{"compound": "CrVON", "space_group": "Pmm2", "system": "(111) surface", "method": "r2SCAN", "surface energy [J/m2]": 1.77}
{"compound": "PbS(010) surface", "space_group": "Cmcm", "method": "r²SCAN+rVV10", "surface energy [J/m2]": 0.25}
{"compound": "Rb3KBi4O12(101) surface", "space_group": "P4/mmm", "method": "r2SCAN", "surface energy [J/m2]": 0.82}
{"compound": "half-Heusler ScNiSb", "method": "HSE06", "lattice thermal conductivity along a at 300 K by the Boltzmann equation in HSE06 [W/(m K)]": 14.43, "lattice thermal conductivity along b at 300 K by the Boltzmann equation in HSE06 [W/(m K)]": 14.43, "lattice thermal conductivity along c at 300 K by the Boltzmann equation in HSE06 [W/(m K)]": 14.43, "free path beyond which half of the heat is carried at 300 K by the Boltzmann equation in HSE06 [nm]": 43.5, "mean lattice thermal conductivity with one isotope of each element at 300 K by the Boltzmann equation in HSE06 [W/(m K)]": 14.94, "share of the heat-carrying phonons' scattering that is by four-phonon collisions at 300 K by the Boltzmann equation in HSE06 [%]": 4.1, "observed": "thermal conductivity = 8.1 W/(m K) (295 K, measured total)"}
{"compound": "YInSe2", "space_group": "R-3m", "system": "(0001) surface", "method": "r²SCAN+rVV10", "remark": "may be polar", "surface energy [J/m2]": 0.67}
{"compound": "CsTl2ZnCl5", "space_group": "I4/mcm", "system": "temperature: 300", "method": "Boltzmann equation in PET-MAD, on a structure that the potential relaxed and DFT didn't", "mean width of the phonons, as a share of their frequency, at 300 K by the Boltzmann equation in a learned potential [%]": 23.84}
{"compound": "Mn3Al22C14(100) surface", "space_group": "P2/c", "method": "r2SCAN", "surface energy [J/m2]": 1.22}
{"compound": "Cd2AsI", "space_group": "Pbam", "method": "HSE06+D3", "net moment [μB/atom]": 0.00}
{"compound": "Ca3PbTe4", "space_group": "Pm-3m", "method": "r²SCAN+rVV10", "volume [Å³/atom]": 32.7}
{"compound": "rhombohedral HgTiO3", "space_group": "R3c", "method": "MPB, on r²SCAN with the gap of HSE06", "least pitch of two waveguides at 633 nm [nm]": 657}
{"compound": "W2MoB6", "space_group": "Cmcm", "method": "r2SCAN", "density [g/cm³]": 10.23, "energy above competing phases [meV/atom]": 35, "cohesive energy [eV/atom]": 6.88, "states at Fermi level [per eV per atom]": 0.10}
{"compound": "HfW2O8", "space_group": "C2/m", "method": "HSE06", "volume [Å³/atom]": 17.0}